First-principles data

HSE06 gives monoclinic hafnium(IV) oxide [P21/c, monoclinic] a computed band gap Eg of 5.58 eV. Measurements on HfO2 (P21/c) find a band gap of 5.9 eV.

r2SCAN predicts that ordered Hf0.25Zr0.75N [Pm-3m, cubic] has a density of electronic states g(E) within roughly 0.4 eV on either side of the Fermi level of 0.321 states/eV per atom.

RPBE gives GeSiO4 [C2221] a computed band gap Eg of 4.36 eV.

PBEsol gives the (100) surface of Sn2SSe [Pmn21] (4.1 Å film) a computed minimum direct band gap of 1.033 eV.

PBE gives the (110) surface of VCoCuAl [P4mm] (5.9 Å film) a ⟨dNN⟩ of 2.400 Å, a film thickness measured between the outermost atomic centers of 4.381 Å and a smallest interatomic separation of 2.279 Å.

MACE-MPA-0 (machine-learned potential) gives neutral interstitial N in Al6MoTi [C2/m, monoclinic] (24 atoms per supercell, pure elements as reference) an E_form of -0.94 eV.

HSE06 gives Bi substituting for Ge in GeSi2O6 [C2] (1 in 4) a computed width of the largest electronic gap close to EF of 3.481 eV, a computed energy gap between occupied and unoccupied states of 1.681 eV, a net spin magnetic moment per cell of 1 Bohr magnetons and a largest on-site spin moment of 0.173 Bohr magnetons.

EAM (force field) predicts that NiCoFe2 [Pmmm, orthorhombic] has a lowest Γ-point phonon frequency excluding acoustic modes (imaginary reported as negative) of 84.33 cm⁻¹.